crystal	space group	method	Debye temperature ΘD from the average sound velocity [K]	experiment
ZrWC2	P-6m2	GGA-PBEsol	567.8	-
otavite (cadmium carbonate)	-	GGA-PBEsol	388.7	-
hexagonal nickel(II) selenide	-	r2SCAN meta-GGA	252.3	-
CdSe (cadmium selenide)	P63/mmc	PET-OMAD-S (machine-learned potential)	158.0	CdSe (P63mc): Debye temperature 182 K
wurtzite HgS	P63mc	DFT-LDA	164.2	HgS (phase not stated): Debye temperature 152 K (calorimetric, extrapolated to 0 K)
Al1 H1 Si1 Sr1	P3m1	GGA-PBEsol	454.3	-
rock-salt lanthanum monoselenide	Fm-3m	GGA-PBEsol	253.7	Debye temperature 231 K (calorimetric, low-temperature specific heat)
Ca2 N1 Sb1 Sr1	P4/mmm	PET-OMAD-S (machine-learned potential)	382.6	-
D022 TaAl3	I4/mmm	GGA-PBEsol	520.9	-
F1 I1 Rb2	P4/mmm	GGA-PBEsol	141.1	-
Al3 N1 P2	Imm2	PET-OMat-S (machine-learned potential)	605.5	-
As1 C1 Ti2	R-3m	GGA-PBEsol	396.3	-